Calculated properties

When monoclinic BaLa2ZrO6 [P21/c] is calculated with PBEsol, the distance from oxygen to the closest atom in its first coordination shell is 2.080 Å and the maximum first-shell O–neighbour separation r_max is 2.545 Å. When a sheet of CaSn3O4 is calculated with HSE06@PBE (remark: doubtful), the VBM depth below vacuum is 5.8 eV. We ran PET-OMAD-S+D3(BJ) (machine-learned potential) on high cristobalite (SiO2) (-1% (111) biaxial strain) (remark: without LO-TO splitting) and found that its ω_max(Γ) is 1213 cm-1. Experimentally, unstrained SiO2 (rutile (stishovite), P42/mnm) has a highest zone-centre phonon of 967 cm⁻¹ (Raman scattering). We ran PET-OMAD-S (machine-learned potential) on orthorhombic W2Al3 [Fmmm] and found that its lowest q = 0 optical phonon frequency ν_opt (minus sign if imaginary) is 15.83 cm-1. When Nb2CoInS2 [Pm] is calculated with PBE, the atomic volume is 17 Å3/atom. When rhombohedral SrLa2SnO6 [R32] is calculated with PBE, the E_f is -2.6 eV/atom. When double perovskite Cs2NaYCl6 (under an applied pressure of 0.5 GPa) is calculated with revPBE (remark: doubtful), the harmonic mean of the directional hole effective masses is 1.819 m0. When hexagonal W3AlC2 [P63/mmc] is calculated with PBEsol, the atomic volume is 12 Å3/atom. We ran mBJ on monoclinic ordered Ge0.25Si0.75O2 [C2] and found that its average electron effective mass is 0.84 m0. We ran WC on rhombohedral ScSbSTe2 [R3m] and found that its calculated electronic band gap is 0.7 eV. When monoclinic InSe is calculated with PET-OMAD-S+D3(BJ) (machine-learned potential), the lowest q = 0 optical phonon frequency ν_opt (minus sign if imaginary) is 43.00 cm-1. When monoclinic GeCSn6 [Cm] is calculated with PBEsol, the DOS near EF (about ±0.2 eV) is 0.206 states/eV per atom.